Computed values

## CuAl2-type Ta$_{2}$Ni in No. 140
r²SCAN results
lattice parameter along the a axis: 6.188 Å
c: 4.842 Å
experiment: a = 6.216, c = 4.872 Å (diffraction)

## Na$_{4}$SnSe$_{4}$ in No. 114, (001) surface plane, 14.5-Å-thick slab
PBEsol results
calculated band gap: 1.61 eV
experiment: bulk Na4SnSe4 (tetragonal): band gap 2.17 eV (single crystal)

## KZnSb in P63/mmc, (11-20) surface, 4.5 Å film
GAM results
valence band maximum below the vacuum level: 3.49 eV

## Hf$_{5}$CN$_{4}$ in No. 12, (110) surface plane, 6.0-Å-thick slab
r²SCAN+SOC results
E$_{vac}$ − E$_{F}$: 3.48 eV

## RhPt$_{5}$ in No. 65, (100) surface plane, 9.7-Å-thick slab
PBEsol results
surface energy: 2.34 J m-2

## ordered CuIn$_{0.5}$Al$_{0.5}$O$_{2}$ in No. 51, neutral point defect Va$_{In}$, 32-atom simulation cell, with respect to the elemental phases
mBEEF results
remark: doubtful: it includes the strain energy of another functional's geometry
energy of formation: 5.26 eV

## GeSeTe in P3m1
LDA results
C13: 34.94 GPa
C33: 58.90 GPa
C44: 12.19 GPa
polycrystalline Poisson's ratio ν (Hill average): 0.408

## YTiCu$_{6}$ in No. 25
WC results
DOS near E$_{F}$ (about ±0.4 eV): 0.584 states/eV per atom

## ordered Sn$_{0.5}$Ge$_{0.2}$Si$_{0.3}$ in No. 44, neutral point defect Va$_{Ge}$ (site 1 of 2), 30-atom simulation cell, with respect to the elemental phases
PET-OMat-S (machine-learned potential) results
energy of formation: 0.31 eV

## Sc$_{9}$Bi$_{3}$C$_{2}$N in No. 164
HSE06 results
E$_{f}$: -0.86 eV/atom

## Sc$_{5}$Ru$_{4}$Pt in No. 123
PBEsol results
remark: without LO-TO splitting
highest optical phonon frequency at Γ: 311 cm⁻¹

## Au$_{5}$Ag$_{2}$Zn$_{5}$ in No. 12, point defect Pd$_{Au}$ (next to 4 Ag, 2 Au and 6 Zn), substitution level 1/15
r²SCAN results
lattice parameter along the a axis: 11.88 Å
cell length b: 3.870 Å
c: 9.310 Å
average of the 12 shortest interatomic distances from the doping site: 2.789 Å
relative change in volume per atom: -0.529 %

## DyTiGe, (001)-oriented film, thickness ~8 Å, Er replacing the outermost Dy atoms
PBEsol results
magnetic moment: 0.90 μB per atom

## PtFeO$_{2}$, (11-20)-oriented film, approximately 8 Å thick, indexed in the unit cell of the ordered structure
vdW-DF2 results
DOS near E$_{F}$ (about ±0.2 eV): 0.811 states/eV per atom
near-E$_{F}$ spin polarization: -21.71 %
largest local magnetic moment (spin contribution): 3.161 μB

## Fe7Co2 in P-3m1
PBEsol results
lowest optical phonon frequency at Γ (imaginary shown as negative): 154.2 cm⁻¹

## ordered In$_{0.2}$Al$_{0.8}$As$_{0.6}$Sb$_{0.4}$ in No. 5, (100) surface plane, 18.8-Å-thick slab
HSE06 results
CBM depth below vacuum: 4.18 eV

## PtSnS in No. 29, neutral point defect Va$_{Pt}$, 24-atom simulation cell, with respect to the elemental phases
r²SCAN+SOC results
remark: doubtful: it includes the strain energy of another functional's geometry
energy of formation: 2.97 eV

## KSrRhH$_{6}$ in No. 216, (110) surface plane, 5.4-Å-thick slab
rev-vdW-DF2 results
valence band maximum below the vacuum level: 4.92 eV

## ordered ScSe$_{0.8}$S$_{0.2}$ in No. 87, (110) surface plane, 12.0-Å-thick slab
rMS-RPBEl results
E$_{vac}$ − E$_{F}$: 2.71 eV

## VGa$_{2}$Al$_{8}$ in No. 2, point defect Tl$_{Ga}$, substitution level 1/6
HSE06 results
ΔE$_{sub}$: 1.25 eV

## chalcopyrite cadmium germanium arsenide in No. 122, point defect Pt$_{Ge}$, substitution level 1/8
LAK results
calculated widest gap in the density of states around E$_{F}$: 0.301 eV
calculated HOMO-LUMO gap: 0.000 eV
experiment: undoped CdGeAs2 (chalcopyrite, I-42d): band gap 0.55 eV

## TaSnPtS$_{6}$, ultrathin sheet
PBEsol results
DOS near E$_{F}$ (about ±0.4 eV): 0.314 states/eV per atom

## Fe$_{2}$CrCSn in No. 123
PBEsol results
bulk elastic modulus: 198 GPa

## BaGa$_{2}$Ge$_{2}$ in No. 63, (100) surface plane, 8.8-Å-thick slab
HSE06 results
E$_{vac}$ − E$_{F}$: 3.19 eV

## TiVInC in No. 186, (11-20) surface plane, 7.6-Å-thick slab
HSE06 results
DOS near E$_{F}$ (about ±0.2 eV): 0.393 states/eV per atom

## Y$_{3}$Ir$_{2}$NiAl$_{3}$ in No. 189, (10-10) surface plane, 6.0-Å-thick slab
PBEsol results
E$_{vac}$ − E$_{F}$: 3.24 eV

## PbGe$_{2}$F$_{6}$ in No. 12, (010) surface plane, 13.9-Å-thick slab
HSE06 results
calculated lowest direct bandgap: 4.560 eV

## KNO$_{2}$ (potassium nitrite) in No. 14
HSE06 results
calculated band gap: 4.62 eV

## Cd2HgS3 in P63mc, neutral Cd vacancy (site 2 of 2), 36-atom cell
mBEEF results
remark: doubtful: the moment doesn't fit the electron count, so bands are partly filled on this k-mesh
total spin moment per cell: 1.219 μB
largest local magnetic moment (spin contribution): 0.159 μB

## SrMgPd$_{2}$ in No. 166
PBEsol results
average volume per atom: 22.6 A^3/atom

## RhZn$_{2}$Ga in No. 194, (11-20) surface plane, 10.4-Å-thick slab
PBEsol results
surface energy: 1.32 J m-2

## BiSbSe$_{2}$Te in No. 160, ultrathin sheet, thickness 1 layer
PET-OMAD-S+D3(BJ) (machine-learned potential) results
cleavage energy E$_{cl}$: 0.69 J m-2